Calculated properties

K₂S₂ (P6̄2m) by r2SCAN+rVV10 => bulk modulus divided by modulus of rigidity 2.03, speed of sound (longitudinal) 4.31 km/s, vt 2.35 km/s, Debye-averaged speed of sound 2.62 km/s, Debye characteristic temperature 252 K, κ_min 0.52 W/mK
TmP₅O₁₄ (C2/c) by r2SCAN shifted to the HSE06 gap (remark: 4f levels left out) => optical absorption edge at 1 μm⁻¹ (direct transitions only) 8.43 eV, computed excess of the optical onset over the energy gap 0.94 eV, optical absorption edge at 10 μm⁻¹ (direct transitions only) 8.97 eV, direct optical absorption coefficient α at λ = 589 nm 0.00 per μm, ideal solar cell efficiency for a 0.5 μm thick absorber with direct absorption only 0.0 %
LiTiI4 (P2/m) by r2SCAN+U+rVV10 => Weiss constant θ 33 K
MgGaVO₄ (P4₁) by r2SCAN+U => Vzz(Mg) 0.24 ×10²¹ V/m², magnesium electric field gradient (EFG) asymmetry parameter 0.63, Mg quadrupolar coupling constant CQ (absolute value) 1.15 MHz, highest Mg NQR frequency 0.323 MHz, Vzz(Ga) -2.21 ×10²¹ V/m², gallium electric field gradient (EFG) asymmetry parameter 0.92
Ho₃Si₃O₁₀F (P2₁/c) by r2SCAN => average volume per atom 12.2 Å³/atom [experiment: volume 12.30 Å³/atom (diffraction)]
TlFePaO₅ (P1̄) by r2SCAN+U => Vzz(Tl) 18.8 ×10²¹ V/m², thallium electric field gradient (EFG) asymmetry parameter 0.68, Vzz(Fe) -3.08 ×10²¹ V/m², iron electric field gradient (EFG) asymmetry parameter 0.37
Rh₆CuGa₅ (Cmmm) by r2SCAN => average Bader charge of Rh -0.60 e, average Bader charge of Cu 0.22 e, average Bader charge of Ga 0.68 e
CaMgZn₂H₈ (P3̄) by HSE06 => computed direct gap Eg^dir 4.79 eV, computed electronic band gap Eg with SOC included 4.48 eV
NbCoP (Pnma) by r2SCAN => (ρλ)_max (worst transport axis) 25.8 ×10⁻¹⁶ Ω m², spin polarization P of the electric current 41 %
Na₂NiZr(P₂O₇)₂ (P1) by HSE06 => max. abs. magnetic moment per Ni atom (within atomic spheres) 1.75 μ_B
Ba₂GaZrSe₅ (Cmc2₁) by r2SCAN+rVV10 => orbital-resolved DOS at EF for Ba 5d (eV⁻¹ per Ba atom) 0.074, orbital-resolved DOS at EF for Ga 4s (eV⁻¹ per Ga atom) 0.31, orbital-resolved DOS at EF for Ga 4p (eV⁻¹ per Ga atom) 0.13, orbital-resolved DOS at EF for Zr 4d (eV⁻¹ per Zr atom) 0.99, orbital-resolved DOS at EF for Se 4p (eV⁻¹ per Se atom) 0.071
Zr2Co2Ir2ZnIn (P-4m2) by r2SCAN => reflectance (λ = 450 nm) 46 %, reflectance (λ = 550 nm) 50 %, reflectance (λ = 633 nm) 47 %, reflectance (λ = 650 nm) 47 %